Q: What does PBEsol give for Ni2AlP [P2_1/c, no. 14]?
A: The G-modulus is 72 GPa and the E is 189 GPa.

Q: What does r2SCAN+U give for Cu4Mo5O17 [P-1, no. 2]?
A: The ion-clamped dielectric constant is 6.66, the lowest Γ-point optical vibrational wavenumber is 54 cm⁻¹, the max. Gamma-point phonon frequency (incl. LO/TO splitting) is 930 cm⁻¹, the lowest polar phonon frequency is 63 cm⁻¹ and the birefringence in the static limit is 1.372.

Q: What does DD-r2SCANH with spin-orbit coupling give for Ba4Lu6O13 [Iba2, no. 45]?
A: The excess of the smallest direct bandgap over the fundamental bandgap at the DD-r2SCANH level is 0.00 eV.

Q: What does HSE06 give for Rb2AgRhCl6 [P-3m1, no. 164]?
A: The calculated energy gap is 2.8 eV.

Q: What does B3LYP give for Ba2HfO4 [I4/mmm, no. 139]?
A: The total (electronic + ionic) dielectric constant is 32.

Q: What does r²SCAN give for K2Au3 [Immm]?
A: The compression modulus is 40 GPa.

Task: estimate the Boltzmann equation in r2SCAN+rVV10, with Hg's mass set to 65.4 result for Ag2HgGeTe4 [I-4, no. 82] (temperature: 300, mass of: Hg, mass: 65.4).
Answer: coherence fraction κC/(κP + κC) at 300 K from r2SCAN BTE calculations with one element's mass modified 22.13 %, four-phonon contribution to the total scattering rate of heat-carrying phonons at 300 K with one element's mass modified (BTE, r2SCAN) 32.8 %, mean free path above which phonons carry half of the heat at 300 K (Boltzmann transport equation, r²SCAN, altered mass for one element) 6.7 nm, lattice thermal conductivity along the a axis at 300 K from the Boltzmann transport equation in r2SCAN with the atomic mass of one element changed 0.55 W/m-K, phonon thermal conductivity along the b axis at T = 300 K from r²SCAN Boltzmann transport calculations with the mass of one atomic species modified 0.55 W/m-K and lattice thermal conductivity along the c axis at 300 K (BTE, r2SCAN, one element's mass modified) 0.48 W/m-K

Q: What does HSE06 give for Na2HgI4 [I-42m, no. 121]?
A: The calculated Eg (direct) is 2.88 eV and the calculated SOC-corrected band gap is 2.65 eV.

Task: estimate the r2SCAN, harmonic result for cubic SrVO3.
Answer: largest vibrational wavenumber at the Brillouin-zone centre (r2SCAN, LO shift omitted) 554 cm⁻¹, largest-magnitude imaginary frequency in the r2SCAN phonon spectrum (shown as negative, 0 if none) -110 cm⁻¹, r2SCAN frequency of the lowest optical mode at Γ (negative values denote imaginary frequencies) 165 cm⁻¹, maximum phonon frequency (r2SCAN) 594 cm⁻¹ and r2SCAN minimum phonon frequency ω_min over cell-doubling modes (< 0 if imaginary) -110 cm⁻¹

Task: estimate the r²SCAN result for the (100) facet of ZnSc2O4 [C2/m, no. 12].
Answer: surface energy 0.6 J/m2

Task: estimate the r2SCAN+rVV10 result for PrInTe2 [R-3m, no. 166].
Answer: phonon mean free path at 50% cumulative lattice thermal conductivity at 300 K (BTE, r2SCAN) 12.2 nm and four-phonon scattering rate of heat-carrying phonons normalized to their total rate at 300 K (Boltzmann equation, r2SCAN functional) 19.0 %

Task: estimate the r²SCAN result for KBaBi2O6 [I-42m, no. 121].
Answer: majority-minus-minority spin polarisation of the current 0.00 %, minimum plasma energy ħω_p over all directions 3.81 eV, free-carrier plasma frequency along the direction where it is highest 3.90 eV, ρ × λ 36.7 10⁻¹⁶ Ω m², resistivity–mean free path product along the most favorable axis 35.9 10⁻¹⁶ Ω m² and highest ρλ among the transport axes 37.1 10⁻¹⁶ Ω m²

Q: What does Boltzmann equation in r2SCAN+D4 give for GaTe [R3m]?
A: The relative coherence contribution to the lattice thermal conductivity at 300 K (BTE, r2SCAN) is 0.16 %, the average κ_lat (r2SCAN+vdW, 300 K) is 12.7 W/m-K, the r2SCAN BTE mode-averaged phonon linewidth normalized by frequency at 300 K is 0.62 %, the smallest principal value of the lattice thermal conductivity tensor at 300 K from the Boltzmann transport equation with r²SCAN is 1.37 W/m-K and the lattice thermal conductivity anisotropy ratio κ_max/κ_min at 300 K (BTE, r2SCAN) is 13.41.
Experimentally, GaTe (C2/m) has a thermal conductivity of 8 W/(m K) (single crystal, 300 K, laser flash).

Task: estimate the r2SCAN+rVV10 result for In6MoO12 [R-3, no. 148].
Answer: net spin moment 0.0 Bohr magnetons per atom

Task: estimate the r²SCAN result for La2PtZn [P2_1/m, no. 11].
Answer: E_f -0.8 eV atom⁻¹

Task: estimate the r2SCAN+rVV10 result for In3AsTe6 [P-1, no. 2].
Answer: density 5.89 g/cm³, formation energy with respect to competing phases 45 meV/atom and E_coh per atom 2.88 eV atom⁻¹

Task: estimate the r²SCAN result for MgSi23 [Pm-3n, no. 223].
Answer: attenuation length at a wavelength of 30.4 nm from time-dependent DFT 367.1 nm, attenuation length at a wavelength of 58.4 nm from time-dependent DFT 73.8 nm, TD-DFT reflectivity R at λ = 30.4 nm 0.13 %, TD-DFT reflectivity R at λ = 58.4 nm 3.8 % and attenuation length at λ = 30.4 nm normalized to its value at λ = 58.4 nm 5.0

Q: What does strained cells' stresses (r2SCAN) give for Na2ZnO2 [P2_1/c, no. 14]?
A: The longitudinal elastic constant supplied to AMSET is 111 GPa.

Q: What does r²SCAN give for the (010) facet of Zn2SnSiN4 [Pmn2_1, no. 31]?
A: The surface energy is 1.2 J/m2.

Task: estimate the DD-r2SCANH with spin-orbit coupling result for Rb2AgNbSe4 [Fddd, no. 70].
Answer: calculated energy gap 3.4 eV

Q: What does r2SCAN+rVV10 give for the (01-18) facet of ZnAlAsS [R3m, no. 160]?
A: The surface energy is 0.8 J/m2.

Task: estimate the r2SCAN+U result for Cr2GeSeO8 [Cmmm, no. 65] (remark: without scattering by spins).
Answer: κph,a (300 K, r2SCAN+U BTE) 35.00 W/m-K, κ_lat,b (300 K, BTE, r²SCAN+U) 22.60 W/m-K, r²SCAN+U Boltzmann transport lattice thermal conductivity κ_lat along [001] at 300 K 42.94 W/m-K, r2SCAN+U Boltzmann-transport lattice thermal conductivity κl along the highest-κ direction at 300 K 42.94 W/m-K and orientation-averaged κph at 300 K with all elements monoisotopic (Boltzmann transport, r2SCAN with a Hubbard U correction) 34.56 W/m-K

Task: estimate the r2SCAN with the coupling to phonons result for Pr4Ge2Cl3 [P-3m1, no. 164].
Answer: r2SCAN Sommerfeld coefficient 8.79 mJ/(mol K²)

Q: What does r²SCAN give for Ti6AlSi [P-6m2]?
A: The E_f is -0.4 eV atom⁻¹.

Task: estimate the DD-RSH-CAM with spin-orbit coupling result for LiSrSb [Pnma, no. 62].
Answer: calculated Eg^dir − Eg (DD-RSH-CAM) 0.00 eV

Q: What does r²SCAN give for Cu2In2SeS3 [C2]?
A: The calculated energy gap is 0.3 eV.
In the lab, CuInS1.5Se0.5 (alloy, I-42d) shows a band gap of 1.3 eV (film, spray pyrolysis).

Q: What does HSE06+D3 give for Cd5TeS4 [I-4m2]?
A: The net spin moment is 0.0 Bohr magnetons per atom.

Task: estimate the r²SCAN result for Rh3CuAl2 [P-3m1, no. 164].
Answer: ω_max(Γ) without LO-TO splitting 323 cm⁻¹, minimum optical vibrational frequency 163 cm⁻¹ and root mean square phonon frequency ω_rms 226.8 cm⁻¹

Task: estimate the r²SCAN result for the (110) facet of Bi12RuO20 [I23, no. 197].
Answer: surface energy 0.5 J/m2

Task: estimate the Boltzmann equation in the hybrid HSE06 result for sulvanite-type copper tantalum selenide (temperature: 300).
Answer: mean phonon thermal conductivity at 300 K from Boltzmann transport with the HSE06 hybrid functional 5.28 W/m-K, LTC in the most thermally resistive direction at 300 K from the phonon Boltzmann equation at the HSE06 level 5.28 W/m-K, anisotropy factor κ_lat(max)/κ_lat(min) at T = 300 K from the BTE with the HSE06 hybrid functional 1.00, mean relative phonon linewidth at 300 K (BTE, HSE06) 2.13 % and relative coherence contribution to the lattice thermal conductivity at 300 K (BTE, HSE06) 1.52 %

Q: What does r²SCAN give for the (20-21) facet of Ti3SnC2 MAX phase [P6_3/mmc, no. 194]?
A: The surface energy is 1.9 J/m2.

Task: estimate the r²SCAN result for K4ReO5 [I4, no. 79].
Answer: net spin moment 0.1 Bohr magnetons per atom